DFT results

1. Nb-Rh compound NbRh$_3$ (space group Pm$\bar{3}$m): DFT-PBE ΔE$_f$ -0.53 eV/atom
2. In(OH)3 (space group R-3): hybrid DFT (HSE06) V/N 9.1 Å^3/atom
3. hematite (ferric oxide): MS2 V/N 8.8 Å^3/atom [measured: volume = 10.06 Å³/atom (diffraction)]
4. defect chalcopyrite HgIn$_2$Te$_4$: DFT (r2SCAN) V/N 36.2 Å^3/atom [measured: volume = 33.81 Å³/atom (diffraction)]
5. AuIn2 (space group Fm-3m): RPBE longitudinal velocity of sound 2.73 km s⁻¹, transverse sound velocity v$_t$ 1.35 km s⁻¹, θ$_{Debye}$ 153 K [measured: Debye temperature = 187 K]
6. WTe2 (space group Pmn21): r²SCAN+D3 V/N 26.1 Å^3/atom
7. cubic double perovskite barium zinc tungstate: DFT-PBE (remark: of the electrons alone, at long wavelengths) refractive index n 2.22, linear birefringence 0.000
8. cerium osmium phosphide CeOs$_4$P$_{12}$ (space group Im$\bar{3}$): rev-vdW-DF2 bulk elastic modulus 178 GPa [measured: bulk modulus = 150 GPa (filled skutterudite, LaFe4P12 type, x-ray diffraction)]
9. α-tin selenide: r²SCAN0 static k value 20.6 [measured: static permittivity = 45 (orthorhombic, distorted NaCl)]
10. Bi$_{12}$GeO$_{20}$ (space group I23): rVV10 lattice parameter a 10.294 Å [measured: a = 10.146 Å (single crystal)]
11. MnGeO3 (space group Pbca): r²SCAN0 V/N 12.1 Å^3/atom [measured: volume = 12.20 Å³/atom (diffraction)]
12. hcp gadolinium: HSE06+D3 spin magnetic moment μ$_S$ on the gadolinium atom 7.54 μ_B [measured: ordered moment = 6.44 μB (single crystal, for Gd, local 4f moment by spin density integration, below saturation at unstated measurement temperature, excludes conduction electron polarization, polarized neutron diffraction)]